Computed values

RbHgF (space group P4/nmm) by PET-MAD-S 1.6 (machine-learned potential) (remark: without LO-TO splitting) => top zone-centre optical mode 195 cm^-1
LiRhSe2 (space group R-3m) by PBEsol (remark: without LO-TO splitting) => top zone-centre optical mode 233 cm^-1
Sn7C (space group P-43m), +4.5% shear strain between [001] and [110] by r2SCAN (remark: without LO-TO splitting) => top zone-centre optical mode 443 cm^-1
AgSO4 (space group I-4) by r2SCAN (remark: without LO-TO splitting) => top zone-centre optical mode 1037 cm^-1; vs expt.: AgSO4 (beta, monoclinic CuSO4-related, P21/c): highest zone-centre phonon 1184 cm⁻¹ (powder, Raman spectroscopy)